First-principles data

Crystal; Space group; lab value; Method; Remark; Calculated Eg^dir [eV]
ε-FeSi; P213; smallest direct gap = 0.08 eV (single crystal, 4.2 K, infrared reflectivity and THz spectroscopy); GW (G0W0 from PBE); doubtful: the step to a band edge, which was taken from another method's bands, may not hold here; 0.236